Calculated properties

When Ni3PdS4 in P42/m is calculated with DFT (PBE), the cell volume per atom is 15 Å³/atom.
When H2InRb in I4_1/amd is calculated with r2SCAN meta-GGA, the cell volume per atom is 23 Å³/atom.
When LaO6TaTi in P312 is calculated with r2SCAN meta-GGA, the cell volume per atom is 14 Å³/atom.
When B3Re6Ta in P6_3mc is calculated with r2SCAN meta-GGA, the cell volume per atom is 12 Å³/atom.
When Ti3Co5Ga3 in P3m1 is calculated with DFT (PBE), the cell volume per atom is 13 Å³/atom.
When CaCuGe in P6_3/mmc is calculated with r2SCAN meta-GGA, the cell volume per atom is 21 Å³/atom. Measurements on CaCuGe (Pna21) find a volume of 19.46 Å³/atom (diffraction).
When BeF6MgNa2 in Fm-3m is calculated with r2SCAN meta-GGA, the cell volume per atom is 10 Å³/atom.
We ran r2SCAN+rVV10 on As2Ta3Te2 in R-3m and found that its cell volume per atom is 21 Å³/atom.
When CaAu2Al2 in P4/nmm is calculated with r2SCAN meta-GGA, the cell volume per atom is 20 Å³/atom.
We ran r2SCAN meta-GGA on Y3CoAl3Si2 in P-62m and found that its cell volume per atom is 19 Å³/atom.
We ran r2SCAN meta-GGA on NiO2Pd in R-3m and found that its cell volume per atom is 11 Å³/atom.
We ran r2SCAN+rVV10 on CdCl4Li2 in Cm and found that its cell volume per atom is 22 Å³/atom.
When CoLiO4P in Pc is calculated with r2SCAN+U, the cell volume per atom is 12 Å³/atom. As measured, CoLiO4P (Pnma) has a volume of 10.15 Å³/atom (298 K, diffraction).
We ran r2SCAN meta-GGA on Ba2Sb in P4/nmm and found that its cell volume per atom is 43 Å³/atom.
We ran r2SCAN+rVV10 on Fe4NaS4 in Cm and found that its cell volume per atom is 19 Å³/atom.
We ran r2SCAN meta-GGA on Li4SbF7 in F-43m and found that its cell volume per atom is 14 Å³/atom.